DFT results

AuVO4 (C2/c)
functional: DFT-PBE
volume per atom: 18 Å³ per atom

Ta7Re3Ni6B2 (Amm2)
functional: DFT-PBE
volume per atom: 14 Å³ per atom

PbCoF6 (R-3)
functional: r2SCAN+U
volume per atom: 14 Å³ per atom

KYTe2 (R-3m)
functional: HSEsol
volume per atom: 34 Å³ per atom

Ti3S2Br6 (P-3m1), no spin
functional: r2SCAN+rVV10
volume per atom: 24 Å³ per atom

PdCl2 (C2/m)
functional: r2SCAN+rVV10
volume per atom: 23 Å³ per atom
expt.: PdCl2 (Pnnm): volume 23.33 Å³/atom (diffraction)

Na3BiO3 (R3m)
functional: DFT-PBE
volume per atom: 17 Å³ per atom

MnMo2O7 (C2/m)
functional: r2SCAN+U
volume per atom: 15 Å³ per atom

CdS (R3m)
functional: DFT-PBE
volume per atom: 23 Å³ per atom
expt.: CdS (F-43m): volume 24.81 Å³/atom (diffraction)

AgCrO2(SO4) (P21/m)
functional: r2SCAN+U
volume per atom: 13 Å³ per atom

cubic Cs3Sb (Fm-3m)
functional: r2SCAN+rVV10
volume per atom: 47 Å³ per atom

KPd3O6 (C2221)
functional: DFT-PBE
volume per atom: 20 Å³ per atom

NaCoGeO4 (P2/m)
functional: DFT (r2SCAN)
volume per atom: 11 Å³ per atom

BaCa3Se4 (P-6m2)
functional: DFT (r2SCAN)
volume per atom: 29 Å³ per atom

Pd2SeS4 (Cmcm)
functional: r2SCAN+rVV10
volume per atom: 20 Å³ per atom

OsP (Pnma)
functional: r2SCAN+rVV10
volume per atom: 14 Å³ per atom

Ti2W2Os2Si3 (Ima2)
functional: DFT-PBE
volume per atom: 15 Å³ per atom

RbFeSi2O6 (P1)
functional: r2SCAN+U
volume per atom: 16 Å³ per atom

Cs2AgMnCl6 (P4/mmm)
functional: r2SCAN+U+rVV10
volume per atom: 26 Å³ per atom

TiIrSn (C2/m)
functional: DFT (r2SCAN)
volume per atom: 19 Å³ per atom

HgZn2F6 (Pnnm)
functional: DFT (r2SCAN)
volume per atom: 13 Å³ per atom

SrCa5Pb3 (Imm2)
functional: DFT (r2SCAN)
volume per atom: 38 Å³ per atom

MgAlCrO4 (Imma)
functional: DFT (r2SCAN)
volume per atom: 10 Å³ per atom

In(OH)3 (Cm)
functional: r2SCAN+rVV10
volume per atom: 10 Å³ per atom